r2SCAN run on As3BIn4P2 (space group No. 160) finished: volume = 25 Å³/atom
PBEsol run on 4H-SeZn, input structure: variant 2 in space group P63mc finished: volume = 22 Å³/atom [expt.: SeZn (F-43m): volume = 22.55 Å³/atom (diffraction)]